First-principles data

Within HSE06, FePdNi (P-6m2) is found to have a DOS within ~0.4 eV of E<sub>F</sub> of 0.328 states/eV per atom, an electron spin polarization in an energy window around E<sub>F</sub> of -37.40 % and a largest local spin magnetic moment μ<sub>spin</sub> of 3.425 Bohr magnetons.
The point defect V<sub>N</sub><sup>0</sup> (site 2 of 5) in Hf<sub>3</sub>ZrTiN<sub>5</sub> (R3m) (40-site supercell) was studied in r²SCAN, where its average outward relaxation of the first-neighbor shell around the defect equals 0.014 Å and its max. displacement of host atoms equals 0.045 Å.
Within HSE06+D3(BJ), a sheet of Sb4S3Te3 (P2/m) (1 layer) is found to have an E<sub>vac</sub> − E<sub>CBM</sub> of 4.85 eV.
A (010)-oriented surface of HgZn<sub>2</sub>Te<sub>3</sub> (Imm2) (19.7 Å slab) was studied in HISS+SOC, where its theoretical direct gap E<sub>g</sub>,dir equals 1.683 eV.
Within r2SCAN+SOC, Na substituting for Ca (5-fold site) in Ca4Au2Ge (R-3m) (25% Na) (remark: doubtful: the average over energy may be far from the value at the Fermi level itself, and can even change the other way) is found to have a DOS within ~0.4 eV of E<sub>F</sub> of 0.342 states/eV per atom.
The point defect S<sub>O</sub> (site 1 of 3) in Ba<sub>5</sub>Co<sub>5</sub>O<sub>14</sub> (P-3m1) (on 1 of 14 sublattice sites) was studied in HSE06, where its theoretical gap between the highest occupied and lowest unoccupied levels equals 1.835 eV, its M<sub>tot</sub> per cell equals 11 Bohr magnetons and its largest local spin magnetic moment μ<sub>spin</sub> equals 3.092 Bohr magnetons.
Within HSE06, a (110) film of Pd2AgGa (about 8 Å thick, with Cd for the outermost Ag) is found to have an E<sub>vac</sub> − E<sub>F</sub> of 4.37 eV.
Pd substituting for Co in LaCoIn5 (P4/mmm) (1 in 4) was studied in r2SCAN+rVV10 (remark: doubtful: it includes the strain energy of another functional's geometry), where its substitutional energy equals -1.61 eV.
L12 TaIr<sub>3</sub> was studied in MS-B86bl, where its DOS within ~0.4 eV of E<sub>F</sub> equals 0.400 states/eV per atom.
Within r²SCAN, the point defect V<sub>Cu</sub><sup>0</sup> (5-fold site) in MgLa<sub>2</sub>Cu<sub>3</sub>Zn<sub>4</sub> (P-4m2) (30-site supercell) (remark: doubtful: the cells may differ in a second way, such as a distortion that only some of them made, so their differences needn't come from the stated change) is found to have an average outward relaxation of the first-neighbor shell around the defect of -0.057 Å and a max. displacement of host atoms of 0.343 Å.
A (010)-oriented surface of CaAg<sub>2</sub>ZnF<sub>8</sub> (C2/m) (6.9 Å slab) was studied in r²SCAN, where its E<sub>surf</sub> equals 0.44 J m-2.
Hf<sub>2</sub>Au<sub>3</sub>Cu (P4mm) was studied in PBEsol (remark: without LO-TO splitting), where its highest-frequency Γ mode without LO–TO splitting equals 172 cm-1.
A (100)-oriented surface of Ba<sub>4</sub>GaO (Pmn2<sub>1</sub>) (10.6 Å slab) was studied in HSE06, where its E<sub>vac</sub> − E<sub>F</sub> equals 1.85 eV.
A (001)-oriented surface of Ti<sub>2</sub>IrRh (Cmcm) (8.5 Å slab) was studied in PET-MAD-S 1.6 (machine-learned potential), where its E<sub>surf</sub> equals 2.36 J m-2.
P substituting for S in Cu3AlS4 (I-42m) (1 in 16) was studied in r²SCAN, where its unit cell dimension a equals 5.216 Å, its c-axis length equals 10.54 Å, its doped-site bond distance d<sub>avg</sub>, averaged over the 4 nearest neighbours equals 2.272 Å and its change in average atomic volume equals 0.076 %.
Within PBEsol, a (110)-oriented surface of Ti<sub>4</sub>Fe<sub>5</sub>Al (P4/mmm) (8.2 Å slab) is found to have an E<sub>vac</sub> − E<sub>F</sub> of 4.62 eV.
K<sub>2</sub>HfH<sub>6</sub> (P-62m) was studied in LDA, where its formation enthalpy equals -0.60 eV per atom.
Within rVV10, a (100)-oriented surface of V<sub>5</sub>Ru<sub>2</sub> (C2/m) (9.3 Å slab) is found to have a DOS within ~0.2 eV of E<sub>F</sub> of 1.112 states/eV per atom.
Within PET-MAD-S 1.6 (machine-learned potential), Ti<sub>2</sub>Ga<sub>3</sub> (P4/m) is found to have a V/N of 15.5 Å^3/atom. When it is measured, the volume is 15.84 Å³/atom (diffraction).
Within PBEsol, Pb substituting for In (site 1 of 2) in In4GaAl3Sb8 (R3m) (1 in 8) is found to have a theoretical gap between the highest occupied and lowest unoccupied levels of 0.000 eV.
A (11-20)-oriented surface of GaPbIO<sub>6</sub> (P312) (5.2 Å slab) was studied in HSE06, where its theoretical E<sub>gap</sub> equals 3.94 eV.
Sr6Rh2Ag (P-31m) was studied in r²SCAN, where its unit cell dimension a equals 7.470 Å, its c-axis length equals 7.245 Å, its mass density equals 3.980 g/cc, its ⟨d<sub>NN</sub>⟩ equals 2.978 Å and its min. internuclear distance equals 2.941 Å.
Hf5CN4 (C2/m) was studied in HSE06, where its DOS within ~0.2 eV of E<sub>F</sub> equals 0.229 states/eV per atom.
A neutral O vacancy (site 6 of 6) in RbMnO2 (P-1) (24-atom cell, from the pure elements) was studied in HSE06 (remark: not the ground state; doubtful: the run may have ended in a false, metastable or unconverged electronic or spin state), where its E<sub>f</sub> equals 4.22 eV.